Simulation summary

HSEsol run on La2NiVO6 in R-3 (remark: not the ground state) finished: max. atomic spin moment m_s = 1.717 μB
DFT-PBEsol run on MnCO3 (manganese(II) carbonate) in P2/c, spins up-up-down finished: max. atomic spin moment m_s = 4.477 μB, energy relative to the ferromagnetically initialized state = -21.99 meV per Mn atom [measured: MnCO3 (calcite, R-3c): ordered moment 5 μB (for Mn)]
DFT-PBEsol run on Ba2SrRuS6 in I4/m, at 4.5 GPa finished: max. atomic spin moment m_s = 0.000 μB
DFT-HSE06 run on TiMoS2Te2 in P-6m2 finished: max. atomic spin moment m_s = 0.078 μB
DFT-r2SCAN run on BaSrZrMnO6 in F-43m, spins 120° spiral finished: max. atomic spin moment m_s = 2.486 μB, energy relative to the ferromagnetically initialized state = -18.13 meV per Mn atom
mBJ run on Ba2LaRuO6 in R-3, +3% uniaxial strain along [0001], other dimensions held finished: max. atomic spin moment m_s = 2.122 μB [measured: unstrained Ba2LaRuO6 (P-1): ordered moment 1.96 μB (powder, for Ru, neutron diffraction)]
TASK run on LiY2RuO6 in C2/m finished: max. atomic spin moment m_s = 2.123 μB
PBE0 run on CuS2C2O6H6 in P-1 finished: max. atomic spin moment m_s = 0.782 μB
DFT-HSE06 run on CrOCl (chromium(III) oxide chloride), two-dimensional structure, +1% uniaxial strain in its plane, at right angles to a shortest lattice vector, other dimensions held finished: max. atomic spin moment m_s = 2.913 μB
HISS run on CoC4N2H4Br2 in Cmmm, on the lattice of CoC4N2H4Cl2 finished: max. atomic spin moment m_s = 0.887 μB
DFT-r2SCAN run on Pd5Ni in P-62m finished: max. atomic spin moment m_s = 1.183 μB
DFT-PBEsol run on In2MnZr2S6 in C2/m finished: max. atomic spin moment m_s = 4.087 μB
DFT-r2SCAN run on CoSnO3 (cobalt metastannate) in R-3, -3% uniaxial strain along [0001] finished: max. atomic spin moment m_s = 2.690 μB, elastic strain energy = 6.037 meV per atom, σ (uniaxial, tension positive) = -5.353 GPa
r2SCAN-L run on MnTe (manganese(II) telluride) in I-4m2 finished: max. atomic spin moment m_s = 4.269 μB [measured: MnTe (NiAs type, P63/mmc): ordered moment 5 μB (for Mn)]
DFT-PBEsol run on MnNb2O6 (manganese(II) niobate) in P42/mnm, on the lattice of CuNb2O6 finished: max. atomic spin moment m_s = 3.957 μB
DFT-HSE06 run on Ca2LaRuO6 in C2/m finished: max. atomic spin moment m_s = 2.232 μB
DFT-HSE06 run on V2Sn3S6Se4 in P3m1 finished: max. atomic spin moment m_s = 1.361 μB
HSE12 run on Cs2FeBrF6 in I4/mmm, +2.4% uniaxial strain along [110], other dimensions held finished: max. atomic spin moment m_s = 4.364 μB
HSE12 run on FeCo2PtN in P4/mmm, +2% biaxial strain in the (001) plane finished: max. atomic spin moment m_s = 3.385 μB
PBEsol+SOC run on K2PuCl6 in P-3m1 finished: max. atomic spin moment m_s = 3.828 μB, maximum absolute local orbital moment = 3.122 μB
DFT-r2SCAN run on pyrochlore Lu2Mn2O7, at 4 GPa finished: max. atomic spin moment m_s = 2.888 μB
rMS-RPBEl run on Fe in Fm-3m, +0.5% uniaxial strain along [111] (remark: doubtful) finished: max. atomic spin moment m_s = 2.660 μB, elastic strain energy = -8.113 meV per atom, σ (uniaxial, tension positive) = 2.692 GPa [measured: unstrained Fe (γ (fcc)): ordered moment 0.7 μB (for Fe, precipitates in fcc copper, 1.5-4.6 K, neutron diffraction)]
DFT (LDA) run on TiVPtS6 in Cm, -2% biaxial strain in the (010) plane finished: max. atomic spin moment m_s = 0.836 μB, elastic strain energy = 5.421 meV per atom, mean in-plane stress (negative in compression) = -2.687 GPa
DFT-r2SCAN run on Cs2ReF6 (cesium hexafluororhenate(IV)) in P-3m1, +1.5% biaxial strain in the (0001) plane finished: max. atomic spin moment m_s = 2.569 μB, elastic strain energy = 0.773 meV per atom, mean in-plane stress (negative in compression) = 0.694 GPa